DFT results

Crystal & Space group & System & Theory & Mean atomic volume [Å^3/atom] & expt. \\
\hline
O8SiTi3 & C2/m, No. 12 & -2% biaxial strain in the (001) plane & PET-OMat-S+D3(BJ) (machine-learned potential) & 9.6 & - \\
rutile CrO2 & P42/mnm & -1.6% biaxial strain in the (110) plane & PET-OMat-S (machine-learned potential) & 9.7 & unstrained CrO2 (P42/mnm): volume = 9.50 Å³/atom (diffraction) \\
GeMoSi & I4mm, No. 107 & -1.5% uniaxial strain along [001] & LDA & 13.7 & - \\
OZn & P6_3mc, No. 186 & - & r2SCAN & 11.8 & - \\